First-principles data

| Crystal | Symmetry | System | experimental value | Method | Theoretical energy gap [eV] |
|---|---|---|---|---|---|
| Si<sub>2</sub>GeSn | No. 115 | -2% (001) biaxial strain | - | MS2 | 0.6 |
| AuSbSSe | No. 160 | at 4 GPa | - | HSE06@PBE | 0.8 |
| cubic BaZrO3 | Pm-3m | +0.5% uniaxial strain along [111] | unstrained BaZrO3 (cubic perovskite, Pm-3m): band gap = 5.3 eV | RPBE | 3.1 |
| Zn<sub>5</sub>CdS<sub>4</sub>Se<sub>2</sub> | No. 156 | +1.6% [1-100] uniaxial strain | - | PBE | 1.2 |
| AlGaAsSb | No. 156 | +0.8% (0001) biaxial strain | - | HSE06@PBE | 0.7 |
| copper gallium aluminum oxide (Cu<sub>2</sub>GaAlO<sub>4</sub>) | No. 164 | +3.6% biaxial strain in (10-10), no Poisson relaxation | unstrained CuAl0.5Ga0.5O2 (alloy, R-3m): band gap = 2.84 eV (optical absorption) | B3LYP | 2.9 |
| gallium aluminum nitride (Ga<sub>5</sub>AlN<sub>6</sub>) | No. 146 | +0.5% [0001] uniaxial strain | - | HSE06@PBE | 3.5 |
| Sr2FeTaO6 | P4/mmm | +0.5% uniaxial strain along [100] | Sr2FeTaO6 (alloy, Pnma): band gap = 2.08 eV (nanostructure, diffuse reflectance) | PBEsol | 0.0 |
| TlF | - | sheet | - | HSE06@PBE | 4.5 |
| Ga<sub>2</sub>S<sub>2</sub>Te | No. 109 | +2.4% (001) biaxial strain | - | HSE06@PBE | 2.9 |
| scandium aluminum nitride (ScAl<sub>5</sub>N<sub>6</sub>) | No. 12 | -1% [010] uniaxial strain | - | HSE06 | 4.0 |
| barium strontium titanium oxide (Ba<sub>3</sub>SrTi<sub>2</sub>O<sub>8</sub>) | No. 38 | - | - | PBEsol | 1.8 |